Computed values

BaCaIn2AsP (C2/m) was studied in GGA-PBEsol, where its computed E_gap equals 0.16 eV.
Cu2Al2SeSTe2 (C2) was studied in HSE06, where its computed E_gap equals 1.80 eV.
beryllium gallium aluminum selenide (BeGaAlSe₄) (I4̄) (+0.8% biaxial strain in the (001) plane) was studied in B3LYP+SOC, where its computed E_gap equals 2.70 eV.
Within r²SCANh, ordered Hg₀.₂₅Mg₀.₇₅S (R3m) is found to have a computed E_gap of 2.24 eV.
strontium ruthenium nitride (Sr₂RuN₂) (I4/mmm) was studied in HSE06, where its computed E_gap equals 0.00 eV.
Within DD-r²SCANH, Li₂Tl₂STe₃ (C2) is found to have a computed E_gap of 1.44 eV.
lithium oxide (LiO) (P4₂/mnm) (-3% biaxial strain in the (001) plane) was studied in RS-DDH, where its computed E_gap equals 7.63 eV. As measured, unstrained LiO (P63/mmc) has an optical gap of 3.0 eV (powder, 295 K, UV/Vis diffuse reflectance).
Within TM, Ni2In-type MnCoGe is found to have a computed E_gap of 0.00 eV.